Simulation summary

We ran HSE06 on the (0 1 0) surface plane of Rb2HOCl (space group P2_1/m, no. 11) (thickness t = 4.4 Å) and found that its calculated energy band gap is 4.52 eV. We ran HSE06 on P substituting for Se in Sr3SeTe2 (space group C2/m) (1 in 5) and found that its calculated largest energy gap near the Fermi level is 1.344 eV, its calculated electronic gap between occupied and empty levels is 0.956 eV, its net μ_spin per cell is 1 μ_B and its largest atomic spin magnetic moment is 0.316 μ_B. We ran r²SCAN on Cu2Zn3 (space group Fdd2, no. 43) and found that its electronic DOS in a window of about ±0.4 eV centered on the Fermi energy is 0.196 states/eV per atom. When the (10-10) surface plane of NiCu (space group P6_3/mmc, no. 194) (thickness t = 8.6 Å) is calculated with r²SCAN (remark: doubtful), the work function φ is 4.84 eV. When the (1 0 0) surface plane of BaGa (space group I4/mmm, no. 139) (thickness t = 3.7 Å) is calculated with LDA, the electronic DOS in a window of about ±0.2 eV centered on the Fermi energy is 1.257 states/eV per atom. When a neutral Te vacancy (site 4 of 7) in Zn8SeTe7 (space group P3m1) (48-atom cell, from the pure elements) is calculated with LDA (remark: doubtful: it includes the strain energy of another functional's geometry), the formation energy E_f is 3.28 eV. We ran r²SCAN on Te_As (next to 3 Al and 1 B) in AlB2As3 (space group P3m1, no. 156) (1 out of 27) and found that its cell length a is 3.578 angstrom, its c is 9.064 angstrom, its avg. dopant–NN distance (4 neighbors) is 2.461 angstrom and its relative variation of the volume per atom is 0.730 %. When BSe (space group P-3m1) is calculated with LDA, the calculated smallest valence-to-conduction band gap at the same k-point is 2.944 eV. When the (1 1 0) surface plane of ordered Ba0.75Ca0.25 (space group P4/mmm, no. 123) (thickness t = 13.5 Å) is calculated with r2SCAN+SOC, the electronic DOS in a window of about ±0.2 eV centered on the Fermi energy is 1.512 states/eV per atom. When a neutral Ti interstitial in Ti7MoC4 (space group R3m) (24-atom cell) is calculated with r2SCAN+SOC, the electronic DOS in a window of about ±0.4 eV centered on the Fermi energy is 0.578 states/eV per atom. We ran r²SCAN on MnAu4Al2 (space group I4/mmm, no. 139) and found that its electronic DOS in a window of about ±0.4 eV centered on the Fermi energy is 0.358 states/eV per atom and its largest atomic spin magnetic moment is 3.885 μ_B. We ran optB88-vdW on LaPdSb2 (space group P4/nmm, no. 129) and found that its electronic DOS in a window of about ±0.2 eV centered on the Fermi energy is 0.639 states/eV per atom. We ran DD-PBE0 on W_Fe (site 1 of 2) in beta-FeSi2 (12.5% W-doped) and found that its calculated largest energy gap near the Fermi level is 0.463 eV and its calculated electronic gap between occupied and empty levels is 0.463 eV. In the lab, undoped FeSi2 (β, Cmce) shows a band gap of 0.86 eV (77 K, indirect, optical measurements). We ran r²SCAN on glaserite-type Rb3LuP2O8 and found that its calculated largest energy gap near the Fermi level is 5.546 eV and its calculated electronic gap between occupied and empty levels is 5.546 eV. We ran PET-OMat-S (machine-learned potential) on Ti4Ag7Au (space group I4mm, no. 107) and found that its bulk modulus B0 is 96 GPa. We ran MS1 on MoIr (space group Pmma, no. 51) and found that its electronic DOS in a window of about ±0.4 eV centered on the Fermi energy is 0.630 states/eV per atom. When Si substituting for Ge in Mn2CoGe (space group F-43m) (1 in 8) is calculated with r²SCAN (remark: doubtful: a reported test of magnetic order or of stability may not show what is said of it), the net μ_spin per cell is 70.99 μ_B and the largest atomic spin magnetic moment is 3.773 μ_B. When Si_Ga (10-fold site) in La3Ga3Al8 (space group Immm, no. 71) (1 out of 9) is calculated with r²SCAN, the electronic DOS in a window of about ±0.4 eV centered on the Fermi energy is 0.343 states/eV per atom. We ran PBEsol+D3(BJ) on a neutral Al vacancy (next to 4 Ag, 6 Al and 2 Cu) in Ag3Cu2Al5 (space group Cm) (30-atom cell, from the pure elements) (remark: doubtful: it includes the strain energy of another functional's geometry) and found that its formation energy E_f is 0.84 eV. We ran LDA on Ca substituting for Pd in Pd (space group Fm-3m) (1 in 27) and found that its electronic DOS in a window of about ±0.4 eV centered on the Fermi energy is 1.615 states/eV per atom. When Ni_In (6-fold site) in Pd2In3 (space group P-3m1, no. 164) (1 out of 18) is calculated with r²SCAN, the electronic DOS in a window of about ±0.4 eV centered on the Fermi energy is 0.414 states/eV per atom. When Sc3Zn2Ga (space group P4/mmm, no. 123) is calculated with r2SCAN+SOC, the electronic DOS in a window of about ±0.2 eV centered on the Fermi energy is 0.701 states/eV per atom. When the (1 1 0) surface plane of TiVZn4 (space group P4/mmm, no. 123) (thickness t = 9.6 Å) is calculated with WC (remark: doubtful), the work function φ is 3.45 eV. We ran DD-RSH-CAM on neutral Se_W in WSSe (space group Pnnm, no. 58) (24-atom host supercell) and found that its calculated largest energy gap near the Fermi level is 0.519 eV. Experiment gives WSSe (P3m1) an optical gap of 1.9 eV (film, 1 layer, 0 K, photoluminescence). We ran r²SCAN on the (100) surface of Hf2Si (space group I4/mcm) (6.5 Å film) and found that its nearest-neighbor distance averaged over all atoms is 2.680 angstrom, its film thickness measured between the outermost atomic centers is 5.019 angstrom and its minimum interatomic distance is 2.584 angstrom. We ran PBEsol on BeHg2Te3 (space group Cmc2_1, no. 36) and found that its formation energy is -0.20 eV per atom. When neutral Tl_P in Pt5TlP (space group P4/mmm, no. 123) (28-atom host supercell) is calculated with HSE06, the electronic DOS in a window of about ±0.4 eV centered on the Fermi energy is 0.243 states/eV per atom. We ran LDA on neutral V_Ge (next to 2 Ge, 2 Mo and 2 Ti) in TiMo3Ge7Si (space group Pm, no. 6) (24-atom host supercell) and found that its electronic DOS in a window of about ±0.4 eV centered on the Fermi energy is 0.522 states/eV per atom. We ran PET-MAD-S 1.6 (machine-learned potential) on Pd4Bi4TeSe3 (space group R3) and found that its Voigt–Reuss–Hill shear modulus is 27.23 GPa, its isotropic Young's modulus in the Voigt–Reuss–Hill (VRH) scheme is 73.09 GPa, its highest Gamma-point phonon wavenumber of the calculated cell is 175.0 1/cm, its ΔE_mix vs. P213 PdBiSe and P213 PdBiTe is 7.846 meV per atom, its ν (Hill average) is 0.342 and its longitudinal wave velocity of the polycrystalline aggregate is 3.451 km s⁻¹. We ran r²SCAN on Ga_Al in Pt2PdAl (space group P4/mbm, no. 127) (1 out of 8) and found that its cell length a is 5.367 angstrom, its c is 4.116 angstrom, its avg. dopant–NN distance (8 neighbors) is 2.607 angstrom and its relative variation of the volume per atom is 0.193 %. When Bi substituting for Te (site 6 of 7) in Zr3TiSeTe7 (space group P3m1) (1 in 21) is calculated with PBEsol (remark: doubtful: it includes the strain energy of another functional's geometry), the substitutional energy is 1.42 eV. When neutral Al_Rh in RuRhAl2 (space group Fm-3m, no. 225) (32-atom supercell, referenced to the pure elements) is calculated with LAK (remark: doubtful: it includes the strain energy of another functional's geometry), the formation energy E_f is 1.46 eV.